Simulation summary

1. W-Au compound WAu4 (R-3m, rhombohedral): HSE06 atomic volume 17.0 Å3/atom
2. InAl4As4Sb (I-4m2): MS-PBEl atomic volume 25.7 Å3/atom
3. LaWN3 (P21/m): r2SCAN atomic volume 16.8 Å3/atom
4. GaSnSe3 (P-31m): r²SCAN+D3(BJ) atomic volume 25.9 Å3/atom
5. 6H-SiC (P63mc), +1% biaxial strain in the (10-10) plane: PBEsol+D3(BJ) atomic volume 10.3 Å3/atom; vs expt.: unstrained SiC (6-layer polytype, P63mc): volume 10.36 Å³/atom (diffraction)
6. cubic gallium(III) phosphide: AFQMC atomic volume 20.1 Å3/atom; vs expt.: volume 20.24 Å³/atom (diffraction)
7. Al4AsSb3 (R3m, rhombohedral): LDA atomic volume 26.8 Å3/atom
8. magnesium cadmium telluride (MgCdTe2) (P-4m2, tetragonal): AM05 atomic volume 34.3 Å3/atom